Computed values

| crystal | symmetry | case | theory | theoretical band-gap energy [eV] | measured |
|---|---|---|---|---|---|
| NiPdCo$_{2}$Ru$_{4}$ | Amm2, no. 38 | - | DFT-LDA | 0.0 | - |
| Fe6Ga2N | P4/mmm | +2.4% biaxial strain in the (001) plane, other dimensions held | hybrid DFT (HSE06) | 0.0 | - |
| hexagonal CdS | - | - | DFT (PBEsol) | 1.1 | band gap = 2.42 eV (hexagonal) |
| Ti3Mo5 | P4/mmm | - | LDA+SOC | 0.0 | - |
| TaCu | P21/m | on the lattice of TaRh | hybrid DFT (HSE06) | 0.0 | - |
| orthorhombic Sb$_{2}$O$_{3}$ | Pccn, no. 56 | ε_[001] = -1.5%, uniaxial | DFT (PBEsol) | 1.8 | unstrained Sb2O3 (orthorhombic, Pccn): optical gap = 3.3 eV |
| C$_{18}$H$_{12}$ | C2/c, no. 15 | pressurized to 1 GPa | HSE06+D3 | 3.1 | C18H12 (C2/c) at ambient pressure: optical gap = 3.3 eV (20 K, transmission EELS) |
| Ba$_{3}$SiS$_{4}$O | R3m, no. 160 | - | r2SCAN+SOC | 3.3 | - |